Computed values

trigonal TaSiC2 (P3m1) was studied in DFT (r2SCAN), where its average volume per atom equals 12 Å³/atom.

Within PET-MAD-S 1.6 (machine-learned potential), rhombohedral Hf3MoN3 (R3m) is found to have a softest optical mode frequency at q = 0 (negative if unstable) of 64.66 cm-1.

Within optB88-vdW, orthorhombic Y4IrSe3 (Cmmm) (remark: doubtful: it includes the strain energy of another functional's geometry) is found to have a ΔHf of -1.7 eV atom⁻¹.

orthorhombic FeCo4Ni3 (Pmm2) was studied in BLYP, where its DOS near EF (about ±0.2 eV) equals 1.031 states/eV per atom, its degree of spin polarisation around EF equals -70.58 % and its largest local spin magnetic moment μ_spin equals 2.524 μB.

WMo6 (C2/m) (-0.8% biaxial strain in the (001) plane) was studied in DFT (r2SCAN), where its longest W bond length in the first coordination shell equals 2.758 Å and its out-of-plane strain ε⊥ for the (001) orientation equals 0.800 %.

γ-magnesium dihydride was studied in PET-OMat-S (machine-learned potential), where its Voigt–Reuss–Hill shear modulus equals 29.99 GPa, its Young's modulus (Voigt–Reuss–Hill average) equals 74.14 GPa, its Poisson's ratio (Hill) equals 0.236, its longitudinal wave speed cL in a polycrystal equals 7.731 km/s, its shear sound speed (polycrystalline) equals 4.545 km/s and its θD from elastic constants equals 695.4 K.

orthorhombic YbCl2 (ytterbium dichloride) (Pnnm) (on the lattice of YbBr2) was studied in hybrid DFT (HSE06) (remark: 4f levels left out), where its calculated minimum direct band gap equals 6.219 eV, its Voigt–Reuss–Hill shear modulus equals 11.74 GPa, its Young's modulus (Voigt–Reuss–Hill average) equals 27.15 GPa, its Poisson's ratio (Hill) equals 0.156, its longitudinal wave speed cL in a polycrystal equals 2.637 km/s and its shear sound speed (polycrystalline) equals 1.684 km/s.

Within DFT-PBEsol, cubic HfLi4Zn (F-43m) is found to have an average volume per atom of 15 Å³/atom.

Within HSE06+D3, rhombohedral Sb2Se2Te (R-3m) (at 1 GPa) is found to have a volumetric strain of -3.205 %.

Within r²SCAN-L, Ta3HfO8 (Pmmm) (remark: doubtful: it includes the strain energy of another functional's geometry) is found to have a relative energy vs. I4/mmm ordering of 0.333 meV atom⁻¹.

Within MS1, orthorhombic ordered Ga0.25Al0.75P0.5As0.5 (Cmm2) is found to have a ΔHf of -0.6 eV atom⁻¹.

Within PET-OMat-S (machine-learned potential), cubic ordered ZrAuAl0.25Ga0.75 (P-43m) is found to have an average volume per atom of 21 Å³/atom.

Within PET-OMat-S (machine-learned potential), tetragonal Mg3NbAu4 (P4/mmm) (+1% biaxial strain in the (001) plane) is found to have an average volume per atom of 18 Å³/atom.

tetragonal Cs3MnCl5 (I4/mcm) was studied in DFT (LDA) (remark: doubtful: it includes the strain energy of another functional's geometry), where its ΔHf equals -1.8 eV atom⁻¹.

tetragonal Au4Zn2Al (I4/mmm) was studied in AM05 (remark: doubtful: it relaxed to a cell whose proportions differ from the given one's by over 8%), where its calculated E_gap equals 0.0 eV.

Within DFT-PBEsol, tetragonal MnMoCo6Ga4 (I4/mmm) is found to have a calculated E_gap of 0.0 eV.

InAlS2Se (Cmc21) (+1.5% biaxial strain in the (010) plane) was studied in DD-r²SCANH, where its calculated minimum direct band gap equals 3.048 eV.

Within SevenNet-0+D3(BJ) (machine-learned potential), rhombohedral Sc2CF2 (R-3m) is found to have a Voigt–Reuss–Hill shear modulus of 50.89 GPa, a Young's modulus (Voigt–Reuss–Hill average) of 130.8 GPa, a C11 of 211.9 GPa, a C12 of 88.80 GPa, a C13 of 58.22 GPa and a C33 of 125.0 GPa.

Within MS2, orthorhombic BeHg3SeTe3 (Amm2) (at 3 GPa) is found to have a median optical transition energy E_med of 3.407 eV.

Within DFT-PBEsol, CuAu-ordered GaP0.5As0.5 (-2% biaxial strain in the (001) plane) (remark: doubtful: the k-mesh, or the interpolation on it, may be too coarse) is found to have an average ε∞ of 11.96.

hexagonal IrNi5 (P-62m) (-1.5% biaxial strain in the (0001) plane) was studied in DFT (r2SCAN) (remark: doubtful), where its orbital magnetic moment μL of the most magnetic species equals 0.054 μB, its strain energy equals 7.618 meV atom⁻¹ and its ⟨σ∥⟩ (tension positive) equals -7.820 GPa.

monoclinic W3Se3S2Te (Cm) (+2.25% shear strain between [100] and [010]) was studied in r²SCANh, where its calculated minimum direct band gap equals 1.846 eV and its median optical transition energy E_med equals 4.992 eV.

Within DFT (r2SCAN), trigonal InGa5P2Sb4 (P3m1) is found to have a ΔHf of -0.2 eV atom⁻¹.

orthorhombic Nb4Mn3Fe (Pmmm) (-0.8% biaxial strain in the (010) plane) was studied in PET-OMat-S (machine-learned potential), where its average volume per atom equals 14 Å³/atom.

rhombohedral VCl3 (vanadium trichloride) (R-3) was studied in r²SCAN+rVV10, where its average volume per atom equals 22 Å³/atom. In experiments on VCl3 (R-3), the volume is 22.62 Å³/atom (diffraction).

GaSCl (P21/m) was studied in N12 (remark: doubtful: it includes the strain energy of another functional's geometry), where its relative total energy (R3m phase taken as zero) equals 1.77 meV atom⁻¹.

orthorhombic BaMgLa2O5 (Immm) was studied in rSCAN, where its ΔHf equals -3.4 eV atom⁻¹.

orthorhombic Ba3Ag3AlCd2Ge6 (F222) was studied in optB88-vdW (remark: doubtful: it includes the strain energy of another functional's geometry), where its ΔHf equals -0.4 eV atom⁻¹.

bromoform (CHBr3) (P63) (at 1.5 GPa) was studied in HSE06+D3, where its average volume per atom equals 22 Å³/atom.

Within MACE-MPA-0 (machine-learned potential), rhombohedral Ba2AuN (R-3m) is found to have an average volume per atom of 29 Å³/atom.

Within r²SCAN+D3(BJ), monoclinic C18H10Br2O2S2 (P21/c) is found to have a mh* (harmonic average over directions) of 4.347 m_e.

YRhZn4 (F-43m) was studied in MACE-MPA-0 (machine-learned potential), where its average volume per atom equals 16 Å³/atom.